Simulation summary

SCAN+rVV10 run on Ga2O2ClBr in Pmm2 finished: V/N = 16.7 Å³ per atom
r2SCAN run on monoclinic Bi₂Sr₂O₂Se₃ in No. 12, (001) plane strained biaxially by -3% finished: V/N = 23.8 Å³ per atom; vs experiment: unstrained Bi2Sr2O2Se3 (P21/c): volume = 24.33 Å³/atom (295 K, diffraction)
rVV10 run on CH7N7O4 in Pc, +2.4% biaxial strain in the (001) plane finished: V/N = 9.2 Å³ per atom; vs experiment: unstrained CH7N7O4 (Pc): volume = 9.59 Å³/atom (293 K, diffraction)
MACE-MPA-0 (machine-learned potential) run on tetragonal MnS in No. 136 finished: V/N = 23.8 Å³ per atom; vs experiment: MnS (F-43m): volume = 21.95 Å³/atom (diffraction)
PET-MAD-S 1.6+D3(BJ) (machine-learned potential) run on triclinic C₂₃H₆F₁₀O₂S₂ in No. 2, at 1 GPa finished: V/N = 10.7 Å³ per atom; vs experiment: C23H6F10O2S2 (P-1) at ambient pressure: volume = 12.06 Å³/atom (293 K, diffraction)
PBEsol run on AgInTe2 in P-4m2 finished: V/N = 33.0 Å³ per atom; vs experiment: AgInTe2 (I-42d): volume = 33.02 Å³/atom (diffraction)
r2SCAN run on monoclinic Zn₂Sr₂As₃ in No. 12 finished: V/N = 24.0 Å³ per atom; vs experiment: volume = 23.86 Å³/atom (173 K, diffraction)
PET-OMAD-S+D3(BJ) (machine-learned potential) run on C4H5BrClN3 in P-1, +1.5% biaxial strain in the (001) plane (remark: doubtful: the cell isn't fully relaxed) finished: V/N = 11.4 Å³ per atom; vs experiment: unstrained C4H5BrClN3 (P-1): volume = 11.97 Å³/atom (158 K, diffraction)
r²SCAN+D3(BJ) run on 2H-TaSe₂, +1.2% [11̄00] uniaxial strain finished: V/N = 22.4 Å³ per atom; vs experiment: unstrained TaSe2 (P63/mmc): volume = 21.58 Å³/atom (diffraction)
r2SCAN run on rhombohedral MnB₂GeO₆ in No. 148, ferromagnetic configuration finished: V/N = 9.2 Å³ per atom
PBEsol run on monoclinic Cu₃Ni₆Ru₄Co₂ in No. 12, -0.75% [010] uniaxial strain finished: V/N = 11.4 Å³ per atom
r2SCAN run on monoclinic TaLaBa₂O₆ in No. 14, (010) plane strained biaxially by +2.4% finished: V/N = 16.6 Å³ per atom
PBEsol run on monoclinic AgGe₂Te₃ in No. 15, (010) plane strained biaxially by +1% finished: V/N = 24.9 Å³ per atom
rev-vdW-DF2 run on orthorhombic SiSe₂ in No. 72, at 6 GPa finished: V/N = 22.2 Å³ per atom; vs experiment: SiSe2 (Ibam) at ambient pressure: volume = 28.25 Å³/atom (diffraction)
vdW-DF run on orthorhombic C₂H₄S₂ in No. 33, at 4.5 GPa finished: V/N = 11.7 Å³ per atom
PBEsol run on Ag2Li2MoO4 in C2/m finished: V/N = 12.0 Å³ per atom